First-principles data

Task: estimate the revPBE result for trigonal AlScN<sub>2</sub> (11-20) (space group P3m1) (10.0 Å thick).
Answer: E<sub>vac</sub> − E<sub>VBM</sub> 3.9 eV

Q: What does GLLB-SC give for monoclinic FeC<sub>2</sub>N<sub>2</sub>Te<sub>2</sub> (space group C2/m)?
A: The harmonic average of the effective mass of holes over crystal directions is 1.384 m0.

Task: estimate the DFT (PBEsol) result for rhombohedral BiAgAsI (11-20) (space group R3m) (8.3 Å thick) (remark: doubtful: the cells may differ in a second way, such as a distortion that only some of them made, so their differences needn't come from the stated change).
Answer: conduction band minimum below the vacuum level 4.5 eV

Task: estimate the MACE-MPA-0+D3(BJ) (machine-learned potential) result for zinc-blende magnesium selenide (110) (12.6 Å thick).
Answer: γ<sub>surf</sub> 0.6 J m⁻²

Q: What does DFT (PBEsol) give for monoclinic SnBaS<sub>2</sub> (010) (space group P2<sub>1</sub>/c) (12.1 Å thick)?
A: The conduction band minimum below the vacuum level is 2.0 eV.

Task: estimate the DFT (PBE) result for tetragonal IrRu (110) (space group P4/mmm) (3.8 Å thick).
Answer: near-Fermi-level density of states (DOS, window half-width ≈ 0.2 eV) 1.770 states/eV per atom

Task: estimate the MACE-MPA-0 (machine-learned potential) result for the (100) surface of NbMnGe4 (space group C2/m) (12.6 Å film).
Answer: γ<sub>surf</sub> 0.8 J m⁻²

Q: What does r2SCAN meta-GGA give for rhombohedral InTiO<sub>3</sub> (space group R3c) (remark: doubtful: it includes the strain energy of another functional's geometry)?
A: The mixing energy relative to Ti<sub>2</sub>O<sub>3</sub> and In<sub>2</sub>O<sub>3</sub> in the R-3c structure is 124.8 meV atom⁻¹.

Task: estimate the HSE06 hybrid DFT result for BiSi2NbO8 (space group I-4m2).
Answer: calculated widest band gap in the vicinity of the Fermi level 2.092 eV and calculated energy gap between occupied and unoccupied states 2.092 eV

Q: What does DFT (PBEsol) give for CdZn2Se3 (space group P63mc)?
A: The calculated band gap E<sub>g</sub> is 0.8 eV.

Task: estimate the rev-vdW-DF2 result for a two-dimensional (2D) nanosheet of CdI2-type magnesium diiodide (1L).
Answer: conduction band minimum below the vacuum level 2.9 eV

Task: estimate the r2SCAN meta-GGA result for a neutral missing hydrogen atom in delta-titanium(II) hydride (Ti-rich limit, 48-atom supercell).
Answer: formation energy E<sub>f</sub> -0.1 eV

Task: estimate the GLLB-SC result for Sn2SSe (space group P21/m).
Answer: harmonic average of the effective mass of holes over crystal directions 0.294 m0

Q: What does DFT (PBE) give for Ni substituting for Li in LiPt2Sn (space group P63/mmc) (1 in 8)?
A: The substitution energy is 1.5 eV.

Q: What does DFT-LDA give for monoclinic Sn<sub>2</sub>Cd<sub>2</sub>Ni<sub>3</sub> (110) (space group C2/m) (11.6 Å thick) (remark: doubtful: it includes the strain energy of another functional's geometry)?
A: The γ<sub>surf</sub> is 1.6 J m⁻².

Task: estimate the PBE+D3(BJ) result for trigonal AlGaInAs<sub>3</sub> (11-20) (space group P3m1) (4.1 Å thick).
Answer: conduction band minimum below the vacuum level 3.5 eV

Task: estimate the DFT (PBE) result for Ga2ScN3 (space group Cm).
Answer: volume per atom 13 A^3/atom

Task: estimate the PET-MAD-S 1.6+D3(BJ) (machine-learned potential) result for hexagonal gallium monoselenide (GaSe) (space group P-6m2).
Answer: heat of formation -0.7 eV atom⁻¹
In the lab, it shows a formation enthalpy of -159 kJ/mol (298 K).

Q: What does PW91 give for orthorhombic SnSiO<sub>4</sub> (010) (space group Cmmm) (6.5 Å thick)?
A: The conduction band minimum below the vacuum level is 6.3 eV.

Task: estimate the HSE06@PBE result for orthorhombic CsCNO (100) (space group Pnma) (11.7 Å thick).
Answer: calculated band gap E<sub>g</sub> 5.7 eV

Q: What does PBE+D3(BJ) give for tetragonal Cd<sub>4</sub>MgSe<sub>5</sub> (100) (space group I-4m2) (6.4 Å thick) (remark: doubtful: it includes the strain energy of another functional's geometry)?
A: The γ<sub>surf</sub> is 0.6 J m⁻².

Q: What does DFT-LDA give for MoSeTe (space group P63mc)?
A: The effective mass of electrons is 0.49 m0.

Q: What does DFT (PBEsol) give for a neutral manganese antisite on the gallium site in hexagonal GaPtMn (space group P6<sub>3</sub>/mmc) (36-atom supercell)?
A: The mean radial displacement of the defect's first coordination shell (positive outward) is 0.008 Å and the largest displacement of a host atom is 0.015 Å.

Task: estimate the DFT (PBE) result for a (100) film of Ba2PdO3 (about 10 Å thick).
Answer: calculated band gap E<sub>g</sub> 0.0 eV